crystal & space group & case & method & remark & result & measured \\
\hline
r-BS & R$\bar{3}$m & - & rev-vdW-DF2 & - & volume 13.6 Å³ per atom & - \\
Na6H4IBr & C2/m & - & DFT-PBEsol & without LO-TO splitting & highest zone-center phonon frequency 744 cm⁻¹ & - \\
BaSbO2Cl & Cmcm & - & GAM & - & volume 22.3 Å³ per atom & volume = 20.63 Å³/atom (diffraction) \\
Na$_2$LiOCl & P4/mmm & - & DFT-r2SCAN & - & lattice constant a 4.578 Å; lattice constant c 3.688 Å; density 2.243 g/cm³; mean distance to the nearest neighbour 2.241 Å & - \\
ordered Mg$_{0.5}$Zn$_{0.5}$S & I$\bar{4}$2d & under uniaxial strain of +3% in the [110] direction & PET-OMat-S (machine-learned potential) & - & lowest optical phonon at the zone centre (negative if imaginary) 99.38 cm⁻¹ & - \\
LuScTi$_4$Co$_6$ & I4/mmm & at 2.5 GPa & MACE-MPA-0 (machine-learned potential) & - & volume 14.0 Å³ per atom & - \\
In$_4$Al$_3$N$_7$ & R3m & - & DFT-r2SCAN & - & hole mass (harmonic mean over directions) 0.458 m_e & - \\
ScCuOS & P4/nmm & - & DFT-PBEsol & - & volume 13.2 Å³ per atom & - \\
La$_2$MoWN$_6$ & Pm & - & DFT-r2SCAN & - & mean electron effective mass 0.44 electron masses & - \\
ordered Sc$_{0.5}$Al$_{0.5}$N & R3m & at 6 GPa & PET-OMAD-S (machine-learned potential) & - & volume 11.9 Å³ per atom & - \\
Ni$_2$ZrGe$_2$ & I4/mmm & - & DFT-PBEsol & without LO-TO splitting & highest zone-center phonon frequency 303 cm⁻¹ & - \\
Au3Ag & Pmm2 & - & r2SCAN+SOC & - & volume 17.3 Å³ per atom & - \\
Ta3Sn & Pm-3n & - & DFT-PBEsol & - & formation energy -0.08 eV per atom & - \\
MgSnO$_3$ & R3c & - & rigid-ion Morse (force field) & - & volume 11.2 Å³ per atom & - \\
BaHOCl & P63mc & - & DFT-PBEsol & without LO-TO splitting & highest zone-center phonon frequency 3640 cm⁻¹ & - \\
BaScO3 & Pm-3m & - & mBEEF & - & density of states within about 0.2 eV of the Fermi level 1.130 states/eV per atom & - \\
CoPt$_3$Al$_4$ & R3 & - & DFT-PBEsol & - & calculated band gap 0.00 eV & - \\
Hf$_2$V$_3$Cu & R$\bar{3}$m & lattice parameters set to Hf$_2$V$_3$Pt values & DFT-PBEsol & - & calculated band gap 0.00 eV & - \\
Mg$_2$NiAg$_3$ & R$\bar{3}$m & lattice parameters set to Mg$_2$NiCu$_3$ values & DFT-r2SCAN & - & mean distance to the nearest neighbour 2.569 Å; mean distance from the Ag site to its 6 nearest neighbours 2.436 Å & - \\
InGa$_4$P$_2$As$_3$ & R3m & ε$_{biax}$ = -1.2% in the (0001) plane & DFT-HSE06 & - & lattice constant a 3.969 Å; lattice constant c 49.55 Å; density 5.013 g/cm³; mean distance to the nearest neighbour 2.412 Å; shortest distance from As to its first shell of neighbours 2.441 Å; longest distance from As to its first shell of neighbours 2.633 Å & - \\
orthorhombic WP & - & - & DFT-HSE06 & - & volume 14.3 Å³ per atom & volume = 14.39 Å³/atom (diffraction) \\
ordered Sr$_{0.2}$Ca$_{0.8}$O & C2/m & - & DFT-r2SCAN & - & lowest optical phonon at the zone centre (negative if imaginary) 132.0 cm⁻¹; mean electronic relative permittivity 3.528; long-wavelength refractive index (mean over directions) 1.878 & - \\
CdHgZnSe$_3$ & Cc & - & vdW-DF-C09 & doubtful: the gap is so narrow that the bands may be inverted & mean electron effective mass 0.03 electron masses & - \\
YScO4 & Cm & +2% biaxial strain in the (010) plane & DFT-r2SCAN & - & longest distance from Y to its first shell of neighbours 2.392 Å; strain normal to the (010) plane -2.116 % & - \\